revPBE gives a neutral Bi-on-Te antisite (Bi_Te) in a sheet of Bi₂Te₂Se (supercell of 35 atoms) (remark: doubtful: the moment doesn't fit the electron count, so bands are partly filled on this k-mesh) a total spin magnetic moment of the cell of 0.833 μB and a largest atomic spin magnetic moment of 0.192 μB.

DFT (r2SCAN) predicts that 2H-ScCuO₂ has a computed direct gap Eg,dir of 2.577 eV. Measurements on ScCuO2 (3-layer polytype, R-3m) find an optical gap of 3.88 eV (powder, UV-vis absorption spectra).